Computed values

r²SCAN gives Y3Ge5 [Fdd2] a surface energy of the most stable facet and termination of 0.79 J m⁻² and a work function of the most stable termination of the lowest-energy surface of 3.97 eV. r2SCAN+rVV10 gives Li2CdSnSe4 [I-42m] a mean atomic volume of 25.7 Å³/atom. Measurements on Li2CdSnSe4 (Pna21) find a volume of 25.80 Å³/atom (293 K, diffraction). the study of adsorption in HSE06 (starting from r2SCAN+rVV10's structures) predicts that NaSbI4 (1 0 0) [C2/m] has a ΔE_ads(CO) at the HSE06 level of -0.01 eV. r²SCAN predicts that Ti2Si2O7 [C2/m] has a ρ of 3.61 g/cm3, an energy relative to the most stable decomposition products of 37 meV per atom and a cohesive energy of 6.54 eV per atom. RPBE predicts that KPt4Si4 (1 1 0) [I422] (slab: large) has a carbon adsorption energy calculated with the RPBE functional of 4.077 eV. DD-r2SCANH with spin-orbit coupling gives BaMg5Sb4 [P-3m1] a calculated energy band gap of 0.96 eV. r2SCAN+rVV10 predicts that Ce3In [Pm-3m] has a site magnetic moment (max.) of 1.26 μB, a volume magnetization μ0M of 0.46 T, an unsigned degree of spin polarisation at EF of 65 % and an energy advantage of parallel spin alignment over the best alternative arrangement of 35 meV per magnetic atom. r2SCANh gives Cu2ZnSnTe2Se2 [C2] a mean atomic volume of 25.7 Å³/atom. optB86b-vdW predicts that LiH2SeI [P21] has a mean atomic volume of 23.1 Å³/atom. RPBE predicts that AuInTe2 (0 0 1) [I-42m] (remark: relaxed again to a c axis 10% longer than its try's) has a hydrogen adsorption energy calculated with the RPBE functional of 1.32 eV. HSE06 with spin-orbit coupling gives BiSb2Se4 [Cmcm] a calculated energy band gap of 0.00 eV. r2SCAN+U (on a learned potential's structures, which DFT didn't relax again where its forces were small, with any size correction from that potential's own relaxations) predicts that SrW4O12 [Im-3m] has a migration barrier Em for 3D O diffusion by the vacancy mechanism of 0.58 eV. HSE gives Mg5ZnO6 [C2/m] a calculated energy band gap of 5.55 eV. r2SCAN+D4 gives Th2CI3 [Pbcn] (remark: the magnetic order is undecided) a total magnetic moment per atom of 0.17 μ_B/atom. r²SCAN predicts that V5Mn4Os [P4/mmm] (treated as non-magnetic) has a ρ of 9.17 g/cm3, a cohesive energy of 4.63 eV per atom and an electronic DOS g(EF) of 0.412 per eV per atom. r2SCAN+rVV10 gives Li2Ni3Sb2 [R3m] a bulk elastic modulus of 103 GPa. r²SCAN predicts that W3Cr [Fm-3m] has a mean atomic volume of 14.9 Å³/atom. r²SCAN predicts that Zn17W18MoN36 [P-3m1] has a total magnetic moment per atom of 0.04 μ_B/atom. r²SCAN predicts that Mo15S19 [P63/m] (remark: the magnetic order is undecided) has a total magnetic moment per atom of 0.03 μ_B/atom. r²SCAN gives Y2MgNi2 (2 1 0) [P4/mbm] (treated as non-magnetic) a surface energy of 1.28 J m⁻². r²SCAN gives Dy2InSi2 [Pbam] a bulk elastic modulus of 80 GPa. r²SCAN predicts that ε1-Cu3Ge has an E_f of 0.02 eV per atom. r²SCAN predicts that B2 RuGa (2 2 1) [Pm-3m] has a work function of 4.78 eV. r²SCAN gives Sc2Hf3N4 [C2/m] a mean atomic volume of 12.8 Å³/atom.